First-principles data

[HSE06] MoWS2Se2 (space group Cm): calculated lowest direct band-gap energy E_dir = 1.966 eV [measured: MoWS2Se2 (alloy, P63/mmc): optical gap 1.74 eV (nanostructure, UV-Vis absorbance)]
[WC] ordered CdSe₀.₅Te₀.₅ (space group I-42d), at 1.5 GPa: volume per atom = 29.9 Å3/atom
[r2SCAN] Ni₂LuYSb₂ (space group P-4m2), periodic 2/2 multilayer: volume per atom = 20.6 Å3/atom
[PET-OMat-S (machine-learned potential)] wurtzite AlP (space group P63mc), +2% biaxial strain in the (0001) plane, other dimensions held: strain-induced change in total energy = 10.34 meV per atom, average in-plane stress (σxx + σyy)/2 (tensile > 0) = 3.790 GPa
[r2SCAN] SiAs (space group I4mm), on the lattice of GeAs: avg. NN distance rNN = 2.459 Å, average distance from the Si site to its 5 nearest neighbors = 2.624 Å
[HSEsol] SnPtLa (space group P-6m2): DOS near EF (about ±0.4 eV) = 0.374 states/eV per atom, max. Γ phonon freq. (computed cell) = 192.9 cm^-1
[PBEsol] NiPtCoMn (space group Pmmm): total magnetic moment per atom = 1.09 Bohr magnetons per atom
[HSE06] Mo₅Ta₃ (space group Amm2): formation energy = -0.14 eV/atom
[r2SCAN] Hf2CN4 (space group P-3m1): electron effective mass = 0.90 mₑ
[HSE06] SnNaBr₃ (space group Cmc2₁): calculated lowest direct band-gap energy E_dir = 3.197 eV
[PBEsol] OsTeSe (space group Pmn2₁) (remark: doubtful): low-frequency dielectric constant = 26.1
[mTASK] ZnCdH2O2F2 (space group Pm) (remark: doubtful): harmonic mean of the directional hole effective masses = 1.707 mₑ
[LDA] MgCa₂O₃ (space group Immm): calculated VBM–CBM gap = 4.03 eV
[PBEsol] CdSnGeZnO₄ (space group Pm), [010], [001] shear strain component = +1.5%: lowest zone-center optical phonon frequency (negative if imaginary) = 62.26 cm^-1
[r2SCAN+rVV10] CrNb₅ (space group Cmmm), at 10 GPa: volume per atom = 16.0 Å3/atom
[r2SCAN+D3(BJ)] ULi₂O₄ (space group I4/mmm): volume per atom = 13.8 Å3/atom [measured: ULi2O4 (Pnma): volume 11.73 Å³/atom (diffraction)]
[PBEsol] Ga₂InAl₂As₅ (space group Cm): volume per atom = 23.7 Å3/atom
[MACE-MPA-0 (machine-learned potential)] CrTi₃N₄ (space group Pm-3m): Debye temperature (elastic) = 741.1 K
[AM05+U] PbZn3S4 (space group P-43m): volume per atom = 22.4 Å3/atom
[HSE06] IrNaK₂H₆ (space group Fm-3m), biaxial ε∥ = +1.6%, (110) plane: calculated lowest direct band-gap energy E_dir = 3.815 eV
[HSE06] Li₂RbSb (space group Fm-3m): formation energy = -0.49 eV/atom
[HISS+SOC] CsSiTe₃ (space group P-1) (remark: without LO-TO splitting): highest phonon wavenumber at q = 0 (without LO–TO splitting) = 415 cm^-1
[rev-vdW-DF2] CeAgGe (space group P63mc): volume per atom = 22.2 Å3/atom [measured: volume 22.98 Å³/atom (diffraction)]
[PBEsol] In₆SbPTe₄ (space group C2/m): D_calc = 6.886 g/cm3, avg. NN distance rNN = 2.912 Å, a-axis lattice constant = 22.15 Å, length of lattice vector b = 4.224 Å, lattice parameter c = 7.376 Å, conventional unit cell angle β = 109.1 deg
[PBEsol+D3] Bi₂In₃ (space group P-3m1): DOS near EF (about ±0.2 eV) = 0.387 states/eV per atom
[SG4] TlAlPAs (space group R3m) (remark: without LO-TO splitting): highest phonon wavenumber at q = 0 (without LO–TO splitting) = 412 cm^-1
[GFN1-xTB (tight binding)] ordered Sn₀.₂₅Si₀.₂₅Ge₀.₅ (space group Pm): max. Γ phonon freq. (computed cell) = 368.8 cm^-1, energy of mixing ΔE_mix (reference states: SnGe₃ and SnSi₃, both in space group R3m) = -51.78 meV per atom
[r2SCAN] Ba₃SiSeS₃O (space group R3m): D_calc = 4.033 g/cm3, avg. NN distance rNN = 2.353 Å, a-axis lattice constant = 9.381 Å, lattice parameter c = 10.23 Å, average S nearest-neighbor distance = 2.135 Å, average Se nearest-neighbor distance = 3.225 Å
[SevenNet-0 (machine-learned potential)] Al₂BeSiN₄ (space group I-42m): polycrystalline shear modulus in the Voigt-Reuss-Hill approximation = 114.2 GPa, Young's modulus (Voigt–Reuss–Hill average) = 287.4 GPa, elastic modulus C11 = 278.6 GPa, elastic modulus C12 = 152.1 GPa, elastic modulus C13 = 158.3 GPa, elastic modulus C33 = 294.6 GPa
[r2SCAN] Fe₂Sb₂O₇ (space group C2/m), lattice fixed to that of Fe₂As₂O₇ (remark: doubtful: it relaxed to a cell whose proportions differ from the given one's by over 8%): total magnetic moment per atom = 0.75 Bohr magnetons per atom
[optB86b-vdW] Sn₂CuSrSi (space group I4mm): DOS near EF (about ±0.2 eV) = 0.240 states/eV per atom
[PBEsol] ordered Mg₀.₇₅Hg₀.₂₅Te (space group P-43m): volume per atom = 33.6 Å3/atom